When 3R-CrCuO$_2$ is calculated with HSE06+D3, the compression modulus is 180 GPa. As measured, it has a bulk modulus of 156 GPa (3-layer polytype, powder, synchrotron XRD in diamond anvil cell).

When 2H-S$_2$Sn is calculated with r2SCANh, the compression modulus is 25 GPa. As measured, it has a bulk modulus of 29 GPa (berndtite, single crystal, linear P-V fit to 5 GPa, static compression).

We ran B3LYP on cubic ILi in Fm-3m and found that its compression modulus is 18 GPa. In experiments on it, the bulk modulus is 18.8 GPa (NaCl type).

We ran optB88-vdW on PbFeO(BO3) in Pnma and found that its compression modulus is 75 GPa.